compound, symmetry, case, theory, remark, result, measured
trigonal GaAlAs2, P3m1, P3m1 order with 50% unlike pairs, GGA-PBEsol, -, total energy with respect to the P3m1 configuration with 33% unlike-atom pairs 0.633 meV atom⁻¹, -
In4PAs3, R3m, -2.4% uniaxial strain along [11-20], MACE-MPA-0 (machine-learned potential), -, volume per atom 28.6 Å3/atom, -
tetragonal HfTiSi2O8, I-4m2, -, GGA-PBE, doubtful, electron effective mass m* 3.59 m0, -
rhombohedral SiSn, R3m, -2% biaxial strain in the (0001) plane, PET-OMat-S (machine-learned potential), -, volume per atom 27.1 Å3/atom, -
hexagonal W3MoS8, P-6m2, -1.5% biaxial strain in the (0001) plane, PBE+D3(BJ), -, elastic strain energy 7.784 meV atom⁻¹; mean in-plane stress (negative in compression) -4.742 GPa, -
tetragonal LiBSiO4, I-4, -, GGA-PBEsol, -, a-axis lattice constant 4.407 Å; lattice constant c 6.837 Å; ρ_calc 2.747 g/cc; ⟨dNN⟩ 1.575 Å, "a = 4.379, c = 6.778 Å (single crystal, single-crystal diffraction)"
tetragonal Sr2ZrHfO6, P4/mmm, on the lattice of Sr2ZrTiO6, r²SCAN, -, calculated bandgap energy 4.16 eV, -
orthorhombic MgCdHF3, Cmcm, "+1.5% biaxial strain in the (001) plane, other dimensions held", GLLB-SC, -, direction-averaged hole mass mh (harmonic mean) 3.112 m0, -